First-principles data

r2SCAN+rVV10 gives Tl₂TeCl₆ in Fm3̄m, No. 225 a volume of 27.8 Å³ per atom. As measured, it has a volume of 28.68 Å³/atom (diffraction).
r2SCAN+U+rVV10 predicts that FeMoO4Cl in P4/nmm has a volume of 16.1 Å³ per atom. In experiments on it, the volume is 16.24 Å³/atom (diffraction).
r2SCAN predicts that Be₄P₆N₁₂Te in I4̄3m, No. 217 has a volume of 10.8 Å³ per atom.
PBE gives C15 CaAl₂ in Fd3̄m, No. 227 a volume of 21.4 Å³ per atom. Experiment gives CaAl2 (Fd-3m) a volume of 21.49 Å³/atom (diffraction).
r2SCAN gives YCu3As2 in P-3m1 a volume of 16.2 Å³ per atom.
r2SCAN predicts that PtIn in P6₃/mmc, No. 194 has a volume of 20.3 Å³ per atom.
PBEsol gives Er₂MgNi₂ in Cmmm, No. 65 a volume of 19.6 Å³ per atom.
r2SCAN predicts that TaMoN in P4/nmm, No. 129 has a volume of 12.3 Å³ per atom. In experiments on it, the volume is 12.34 Å³/atom (diffraction).
optB86b-vdW gives InSnF₃ in P4/nmm, No. 129 a volume of 19.4 Å³ per atom.
r2SCAN predicts that Mg2Au3PaO6 in P6322 has a volume of 14.1 Å³ per atom.
r2SCAN+rVV10 gives CsCl-type ZrZn a volume of 18.2 Å³ per atom. As measured, it has a volume of 18.56 Å³/atom (diffraction).
r2SCAN predicts that spinel MgRh₂O₄ has a volume of 11.2 Å³ per atom. In experiments on it, the volume is 11.08 Å³/atom (diffraction).
r2SCAN predicts that Cd3SiO5 in P4/nmm has a volume of 12.9 Å³ per atom.
r2SCAN gives Sr₄PtO₆ in R3̄c, No. 167 a volume of 14.8 Å³ per atom. When it is measured, the volume is 14.81 Å³/atom (diffraction).
r2SCAN+rVV10 gives BaLaRh2Si2 in Pmma a volume of 25.0 Å³ per atom.
r2SCAN+rVV10 predicts that Tl₂Mg₂Te₃ in P3̄m1, No. 164 has a volume of 32.5 Å³ per atom.
r2SCAN+rVV10 gives RbSiN₂H in Cmce, No. 64 a volume of 13.3 Å³ per atom.
r2SCAN predicts that Li₂URh₂ in I4/mmm, No. 139 has a volume of 16.6 Å³ per atom.
PBE predicts that LaN2 in I4/mmm (no spin) has a volume of 14.6 Å³ per atom.
r2SCAN gives Mg₃Ir₈Tl₄Sn₃ in P4/mmm, No. 123 a volume of 17.7 Å³ per atom.
r2SCAN gives Ba₂NiSi₃ in P6̄2m, No. 189 a volume of 25.0 Å³ per atom.
r2SCAN predicts that Th2VN3 in Immm has a volume of 14.8 Å³ per atom.
r2SCAN predicts that Li₃Ca₃LaN₄ in Pm, No. 6 has a volume of 15.9 Å³ per atom.
r2SCAN+rVV10 gives inverse perovskite Rb₃AuO a volume of 32.4 Å³ per atom. Experimentally, it has a volume of 33.29 Å³/atom (diffraction).